Calculations on CuMgPtSc (space group F-43m) with r2SCAN yield an a-axis length of 6.394 Å, a mass density of 8.330 g/cm^3 and a mean nearest-neighbour (NN) spacing of 2.769 Å.
With HSE06, we obtain for AlAs4NSb4 (space group I-4) an E_f of 0.23 eV/atom.
Calculations on CSi6Sn (space group Pm) ((100) in-plane biaxial strain of -1.5%) with HSE06 yield a calculated band gap Eg of 0.00 eV.
Calculations on AgGaHg2S4 (space group I-42m) ((001) in-plane biaxial strain of +1%) with HISS+SOC (remark: without LO-TO splitting) yield a highest optical phonon frequency at Γ of 351 cm-1.
Calculations on AlBiLaO6Ru (space group R3) with PBEsol yield a ΔH_mix relative to La2RuAlO6 (R-3) and Bi2RuAlO6 (R-3) of -4.410 meV per atom, a Hill-averaged Poisson ratio of 0.343, a polycrystalline longitudinal elastic wave velocity vl of 5.708 km/s, a S-wave velocity of the polycrystalline material of 2.788 km/s and an elastic-constant Debye temperature TD of 413.3 K.
Calculations on β-O2Se ((001) in-plane biaxial strain of +0.8%) with GW (G0W0 from r²SCAN) yield a calculated minimum direct energy gap of 5.861 eV.
Calculations on Co2MoW3 (space group Fmm2) with r2SCAN yield an electron-phonon coupling strength λ of 0.915 and an electron mean free path at room temperature of 1.784 nm.
Calculations on AsGaS4 (space group I-4) (external pressure of 3 GPa) with PBEsol yield a wavenumber of the lowest-lying optical phonon at the Brillouin zone centre (negative if imaginary) of 88.00 cm-1, a mean electronic dielectric constant ε∞ of 7.875, a directionally averaged long-wavelength refractive index of 2.806 and a birefringence (ne − no) of 0.147.
With r2SCAN, we obtain for CsRb5Au2Br4 (space group C2/m) (-1% biaxial strain in the (001) plane) an energy relative to the unstrained structure of 0.407 meV per atom and a half-trace of the in-plane stress tensor (compression negative) of -0.153 GPa.
With AM05, we obtain for Ag3AuSn2 (space group P-3m1) (lattice fixed to that of Pd3AuSn2) a DOS within ~0.2 eV of EF of 0.338 states/eV per atom.
With PBEsol, we obtain for Al5Sb3Se3 (space group Pmm2) a compression modulus of 35 GPa.
Calculations on ScMnRuSi2 (space group I-4m2) with r2SCAN yield a volume of 15.3 Å³/atom.
With PBEsol, we obtain for Bi2RuAlO6 (space group R-3) an E_f of -1.54 eV/atom.
With r²SCAN+D3(BJ), we obtain for AlGa2Te3 (space group C2/m) (+2.4% axial strain along [010] at fixed cross-section) a mean nearest-neighbour (NN) spacing of 2.558 Å, a shortest center-to-vertex distance in the Al coordination polyhedron of 2.465 Å and a longest center-to-vertex distance in the Al coordination polyhedron of 2.670 Å.
Calculations on CsCl-type AlTi with HSE06 yield a DOS within ~0.2 eV of EF of 0.503 states/eV per atom and an average electron speed at the Fermi level of 5.844 10⁵ m/s.
With r2SCAN, we obtain for CsCdCuSe2 (space group Cmme) an E_f of -0.84 eV/atom.
Calculations on BaFe2O6 (space group P-31m) with PET-OMat-S (machine-learned potential) (remark: not the ground state) yield a shear modulus (VRH average) of 37.50 GPa, a VRH-averaged elastic modulus E of 98.43 GPa, a c11 of 161.5 GPa, a c12 of 67.27 GPa, a c13 of 54.22 GPa and a c33 of 123.4 GPa.
Calculations on CdMg3O4 (space group P-43m) with HSE06 yield a calculated band gap Eg of 3.45 eV.
With SevenNet-l3i5 (machine-learned potential), we obtain for Ag2Ba2S2Se (space group C2/m) a volume of 29.0 Å³/atom.
With TASK, we obtain for half-Heusler HfPtGe (space group F-43m) a calculated band gap Eg of 1.44 eV.
Calculations on Cs3RbAu2P2 (space group Pm) with SevenNet-l3i5 (machine-learned potential) yield a compression modulus of 13 GPa.
Calculations on CaAg2Se2 (space group P-3m1) with HSE12s yield a calculated band gap Eg of 1.62 eV.
In the lab, unstrained VPd3 (I4/mmm) shows a volume of 14.34 Å³/atom (diffraction). Calculations on VPd3 (space group Pm-3m) (+2.25% uniaxial strain along [111]) with PBEsol (remark: not the ground state) yield a volume of 14.3 Å³/atom.
With r2SCAN, we obtain for Ag2BaSiTe4 (space group I222) a mass density of 5.674 g/cm^3, a mean nearest-neighbour (NN) spacing of 2.714 Å, an a-axis length of 7.473 Å, a lattice parameter b of 7.913 Å, a unit-cell parameter c of 8.824 Å and a mean Te-site bond distance (CN = 3) of 2.822 Å.
Calculations on CdSnSe2 (space group P4/mmm) (on the lattice of CdPbSe2) with r2SCAN yield a mean nearest-neighbour (NN) spacing of 2.974 Å and a mean Sn-site bond distance (CN = 6) of 2.974 Å.
Calculations on H4KRb2Tl (space group Cmmm) (lattice fixed to that of CsRb2KH4) with HSE06 yield a calculated band gap Eg of 2.32 eV.
With PBEsol, we obtain for HfN6VW4 (space group P3m1) (remark: not the ground state; doubtful) a volume of 9.9 Å³/atom.
With SOGGA, we obtain for Ce2O2Se (space group P-3m1) a volume of 18.3 Å³/atom.
With HSEsol, we obtain for BaCdGaPt2 (space group I-4m2) a DOS within ~0.2 eV of EF of 0.401 states/eV per atom.
With r2SCAN, we obtain for tulameenite (CuFePt2) a volume of 13.7 Å³/atom.
With r2SCAN, we obtain for AlAs3Ga7N5 (space group P3m1) ((0001) in-plane biaxial strain of -1.5%) a volume of 14.7 Å³/atom.
With PBEsol, we obtain for Br4Rb2Se (space group I4/mmm) ((110) in-plane biaxial strain of +2%) a static relative permittivity of 7.2.